Simulation summary

Calculations on HfGeO4 (I41/a) (+2.25% uniaxial strain along [110]) with SevenNet-0 (machine-learned potential) yield an average volume per atom of 11 Å³/atom. In experiments on unstrained HfGeO4 (I41/a), the volume is 10.34 Å³/atom (diffraction).
With PET-OMat-S (machine-learned potential), we obtain for Ru2IrNiAl4 (R-3m) a Hill-averaged shear modulus G_H of 115.7 GPa, an E_Hill of 289.8 GPa, a stiffness matrix element C11 of 352.7 GPa, a stiffness matrix element C12 of 117.6 GPa, a stiffness matrix element C13 of 113.4 GPa and a stiffness matrix element C33 of 362.6 GPa.
With GFN1-xTB (tight binding), we obtain for Si7Ge (P-43m) (-2.4% biaxial strain in the (001) plane) an average volume per atom of 22 Å³/atom.
With DFT (PBE), we obtain for Ni10V2Dy (Immm) an enthalpy of formation of -0.2 eV atom⁻¹.